Computed values

When Co4 Ni1 Rh1 (#156) (+1.5% axial strain in the [1-100] direction) is calculated with GGA-PBEsol, the density of states within about 0.2 eV of the Fermi level is 1.267 states/eV per atom, the spin polarisation near the Fermi level is -46.96 %, the largest spin moment on one atom is 1.721 μB, the energy relative to the unstrained cell is 2.302 meV/atom and the uniaxial stress, positive in tension is 4.535 GPa.
We ran GGA-PBEsol on Al2 Ga1 O6 Sc1 (#146) and found that its elastic constant C33 is 342.2 GPa, its elastic constant C44 is 96.06 GPa, its Poisson's ratio (Hill average) is 0.291, its longitudinal speed of sound in a polycrystal is 8.766 km/s, its transverse speed of sound in a polycrystal is 4.761 km/s and its elastic Debye temperature is 744.5 K.
When HfSnTe4 (P-3m1) is calculated with r²SCAN+rVV10, the density of states within about 0.2 eV of the Fermi level is 0.228 states/eV per atom, the shear modulus (Hill average) is 14.55 GPa, the Young's modulus (Hill average) is 36.87 GPa, the elastic constant C11 is 77.08 GPa, the elastic constant C12 is 24.43 GPa and the elastic constant C13 is 10.99 GPa.
When Al1 Ga1 In4 Lu4 N10 (#6) is calculated with PET-MAD-S 1.6 (machine-learned potential), the shear modulus (Hill average) is 95.75 GPa, the Young's modulus (Hill average) is 246.8 GPa, the Poisson's ratio (Hill average) is 0.289, the longitudinal speed of sound in a polycrystal is 5.784 km/s, the transverse speed of sound in a polycrystal is 3.152 km/s and the elastic Debye temperature is 456.9 K.
When Ge2 O8 Si1 Sn1 (#12) is calculated with MACE-MPA-0 (machine-learned potential), the shear modulus (Hill average) is 129.8 GPa and the Young's modulus (Hill average) is 323.4 GPa.
We ran SevenNet-0 (machine-learned potential) on C1 Mo3 N3 Ti1 (#156) (-0.75% (11-20) biaxial strain) and found that its energy relative to the unstrained cell is 1.957 meV/atom and its mean in-plane stress, positive in tension is -4.021 GPa.
When Li1 Na1 Sc2 Te4 (#123) is calculated with AM05 (remark: doubtful), the density of states within about 0.2 eV of the Fermi level is 0.181 states/eV per atom.
When L12 Co₃Pt (at 15 gigapascals) is calculated with SevenNet-l3i5 (machine-learned potential) (remark: without LO-TO splitting), the highest zone-center phonon frequency is 259 cm⁻¹.
When In1 Li1 O2 (#129) (+1.5% (001) biaxial strain) is calculated with PBE+D3(BJ), the lattice constant a is 3.374 Å, the lattice constant c is 8.285 Å, the density is 5.415 g/cm³, the mean distance to the nearest neighbour is 1.986 Å, the shortest distance from In to its first shell of neighbours is 1.973 Å and the longest distance from In to its first shell of neighbours is 2.415 Å.
We ran MACE-MPA-0 (machine-learned potential) on N3 Nb1 Ta1 V1 (#6) (+1.2% (100) biaxial strain) and found that its volume is 10.4 Å³ per atom.
When Li2AuBi (F-43m) is calculated with r²SCAN, the calculated band gap is 0.00 eV.
When Ag2 Al1 In1 O4 (#187) is calculated with GGA-PBE, the volume is 13.3 Å³ per atom.
We ran GGA-PBE on Cs3 Ni1 Pb4 (#63) and found that its lattice constant a is 7.696 Å, its lattice constant b is 17.22 Å and its lattice constant c is 9.985 Å.
We ran EAM (force field) on CoAg2Cu (R3m) (-1% uniaxial strain along [0001]) and found that its energy relative to the unstrained cell is 0.712 meV/atom and its uniaxial stress, positive in tension is -1.586 GPa.
When dolomite (CaMgC₂O₆) (-2.4% (0001) biaxial strain) is calculated with GGA-PBEsol, the volume is 10.4 Å³ per atom. Measurements on unstrained CaMgC2O6 (R-3) find a volume of 10.69 Å³/atom (diffraction).
We ran r²SCAN+rVV10 on K2AgTaS4 (Fddd) and found that its hole mass (harmonic mean over directions) is 1.382 m_e.